According to GGA-PBEsol, cubic TaBaO3 [Pm-3m] ((111) biaxial strain, ε = -1%) has a DOS near E_F (about ±0.2 eV) of 0.225 states/eV per atom, an E_strain of 2.822 meV/atom and a ⟨σ_∥⟩ (tension positive) of -3.059 GPa.
At the GGA-PBEsol level, CaMgOS [P21/m] (Pm order with 50% unlike pairs) shows a volume per atom of 15.3 A^3/atom.
According to GGA-PBE, alpha-Sn [Fd-3m] has a DOS near E_F (about ±0.2 eV) of 0.088 states/eV per atom.
According to PET-MAD-S 1.6 (machine-learned potential), monoclinic SnInAu4 [C2] (remark: doubtful; without LO-TO splitting) has an ω_max(Γ) of 128 cm^-1.
At the GGA-PBEsol level, a sheet of In4AlGaTe6 shows a formation enthalpy of -0.27 eV atom⁻¹.
At the GGA-PBE level, Mg2SiO4 [Fd-3m] (+3.6% shear strain between [001] and [110]) shows a m_e* of 0.38 m_e.
At the SevenNet-l3i5 (machine-learned potential) level, YSc2AlN4 [I4/mmm] (remark: without LO-TO splitting) shows an ω_max(Γ) of 557 cm^-1.
According to LDA, tetragonal lithium tantalate (LiTaO3) [P4/mbm] (remark: doubtful: it includes the strain energy of another functional's geometry) has an energy difference ΔE with respect to the R3c phase of 96.76 meV/atom.
At the BLYP level, a 2D slab of VZr2Se6 shows an electron spin polarization in an energy window around E_F of 83.11 % and a largest atomic spin magnetic moment of 1.112 Bohr magnetons.
According to PBE+D3(BJ), monoclinic PtHfTe4 [P2/m] has a volume per atom of 26.8 A^3/atom.
According to r2SCAN+rVV10, Ga2AlSbN2As2 [P3m1] (remark: doubtful: it includes the strain energy of another functional's geometry) has a formation enthalpy of -0.15 eV atom⁻¹.
At the MS2 level, a 2D slab of ordered Sn0.5Ge0.5Se shows a conduction band minimum below the vacuum level of 3.98 eV.
At the GGA-PBE level, In3GaP4 [Cm] shows a m_e* of 0.06 m_e.
According to GGA-PBEsol, a sheet of ZrSnSe4 (-2.4% biaxial strain in its plane) has a DOS near E_F (about ±0.2 eV) of 0.196 states/eV per atom, an E_strain of 11.40 meV/atom and an average in-plane stress (tensile positive) of -1.928 N/m.
At the GGA-PBEsol level, lithium niobite (LiNbO2) ((11-20) biaxial strain, ε = +2%) shows a hole conductivity effective mass (directional harmonic mean) of 0.664 m_e, an E_strain of 7.472 meV/atom and a ⟨σ_∥⟩ (tension positive) of 6.621 GPa.
According to SevenNet-0 (machine-learned potential), orthorhombic NbLa3O7 [Cmmm] has a wavenumber of the lowest-lying optical phonon at the Brillouin zone centre (negative if imaginary) of -72.82 cm^-1.
According to r²SCAN, Mn2SnO5 [Cmcm] has a largest atomic spin magnetic moment of 3.710 Bohr magnetons.
Experiment gives NbC (Fm-3m) a volume of 11.16 Å³/atom (diffraction). According to CHGNet 0.3.0 (machine-learned potential), hexagonal niobium carbide (NbC) [P6_3/mmc] has a volume per atom of 11.5 A^3/atom.
At the PBEsol+D3 level, tetragonal Sn2LaKO6 [I-42m] shows a m_e* of 0.29 m_e.
At the r²SCAN level, hexagonal MnFeP [P-62m] shows a total magnetic moment per atom of 1.51 μB/atom.
According to GGA-PBE, a 2D slab of germanium telluride (GeTe) (remark: without LO-TO splitting) has an ω_max(Γ) of 190 cm^-1.
According to LDA, trigonal VGaCGe [P3m1] (at p = 1.5 GPa) (remark: doubtful) has a largest atomic spin magnetic moment of 1.528 Bohr magnetons.
At the GGA-PBE level, cubic Pd8Cr4Er3 [Fm-3m] shows a lattice parameter a of 12.77 Å.
At the rigid-ion Morse (force field) level, cubic SnZrBa2O6 [Fm-3m] ([111] axis strained uniaxially by -0.75%) shows an E_strain of 0.582 meV/atom and a longitudinal stress in uniaxial tension (+) or compression (−) of -1.726 GPa.
According to PET-OMat-S (machine-learned potential), hexagonal CrTiB [P-62m] has a single-crystal elastic constant C44 of 138.7 GPa, a Poisson's ratio from the Hill-averaged bulk and shear moduli of 0.253, a longitudinal sound velocity v_l (polycrystalline) of 8.094 km s⁻¹, a polycrystalline shear wave velocity of 4.653 km s⁻¹ and a Debye temperature from elastic wave velocities of 691.0 K.
At the LDA level, rhombohedral RuMgP2 [R3m] shows a volume per atom of 20.0 A^3/atom.
At the SevenNet-0 (machine-learned potential) level, Sc2InAlO6 [R3] (-2% biaxial strain in the (0001) plane) shows an E_strain of 10.20 meV/atom and a ⟨σ_∥⟩ (tension positive) of -7.265 GPa.
According to GGA-PBEsol, orthorhombic Co5Fe3 [Amm2] has a total magnetic moment per atom of 1.89 μB/atom.
According to rev-vdW-DF2, trigonal SnTaZrSe6 [P3m1] has a DOS near E_F (about ±0.2 eV) of 0.308 states/eV per atom.
At the LDA level, cubic SnHf3O8 [P-43m] shows a mass per unit volume of 10.18 g/cc and an average distance from each atom to its closest neighbor of 2.041 Å.
At the LDA level, tetragonal Zr2LaKO6 [P4/mmm] (remark: doubtful: it includes the strain energy of another functional's geometry) shows a formation enthalpy of -3.57 eV atom⁻¹.
At the GGA-PBEsol level, Cd4HgS5 [I-4] shows a calculated minimum direct energy gap of 0.679 eV.